InAg<sub>5</sub>Li<sub>2</sub> (space group I4/mmm, no. 139) by r2SCAN => cell volume per atom 17 Å³ per atom
rubidium tantalate (space group P4mm, no. 99) by r2SCAN => cell volume per atom 16 Å³ per atom; vs observed: RbTaO3 (C2/m): volume = 16.53 Å³/atom (diffraction)
Cd<sub>2</sub>NaKP<sub>2</sub> (space group Pmma, no. 51) by rev-vdW-DF2 => cell volume per atom 25 Å³ per atom
TlSiH<sub>2</sub>Br (space group P2<sub>1</sub>/m, no. 11) by r2SCAN+rVV10 => cell volume per atom 23 Å³ per atom
SnIr<sub>3</sub>Sc<sub>3</sub>P<sub>2</sub> (space group P-6, no. 174) by r2SCAN => cell volume per atom 16 Å³ per atom
Ni5Ga3 (space group Cmmm) by r2SCAN => cell volume per atom 12 Å³ per atom; vs observed: volume = 11.92 Å³/atom (diffraction)
RaHBr (space group P4/nmm) by r2SCAN => cell volume per atom 28 Å³ per atom
dilithium telluride (space group P4/nmm, no. 129) by r2SCAN+rVV10 => cell volume per atom 21 Å³ per atom; vs observed: Li2Te (Fm-3m): volume = 22.93 Å³/atom (diffraction)
BaLi<sub>2</sub>Ge<sub>2</sub> (space group I4/mmm, no. 139) by r2SCAN+rVV10 => cell volume per atom 23 Å³ per atom
KYSe<sub>2</sub>O<sub>6</sub> (space group Pnma, no. 62) by r2SCAN => cell volume per atom 17 Å³ per atom; vs observed: volume = 16.55 Å³/atom (298 K, diffraction)
Lu(BrO3)(OH)2 (space group P1) by r2SCAN+rVV10 => cell volume per atom 11 Å³ per atom
PdGe2Se2 (space group R-3) by r2SCAN+rVV10 => cell volume per atom 22 Å³ per atom